Computed values

Formula  Symmetry  System  Functional  Calculated energy gap [eV]  experimental value
BeTl2SiTe4  -  (100) film, about 8 Å thick (on the ordered crystal's own axes), with Se for the outermost Te  HISS  1.41  -
Mn2FeRuNi2Ga2  P-4m2  -  hybrid DFT (HSE06)  0.00  -
MoOICl3  P1  -  rev-vdW-DF2  0.41  -
Ba2AgO4  I4/mmm  (1 0 0) slab, d_slab = 10.3 Å  MS-PBEl  0.00  -
Hf2Ge  I4/mcm  (1 0 0) slab, d_slab = 13.1 Å  hybrid DFT (HSE06)  0.00  bulk Hf2Ge (I4/mcm): band gap = 0 eV (metallic, no gap)
In4GaAs4Sb  Cm  (010) surface, 6.5 Å film  DFT-LDA  0.40  -
BaMn2Ge2  I4/mmm  (100) surface, 4.0 Å film  HSEsol  0.00  -
Ba3AsPO2Se6  P3m1  -  B3LYP  2.03  -
Nb3Mo3PbSi  R3  -  HSE12  0.00  -
Ti2C  -  slab model of the (100) surface, ~10 Å thick, outermost Ti replaced by Zr  DFT (r2SCAN)  0.00  -
SrHSBr  P63mc  (11-20) surface, 7.0 Å film  HSE12s  4.26  -
WSTe  Pm  freestanding sheet, 2 layers thick  optB88-vdW  0.92  -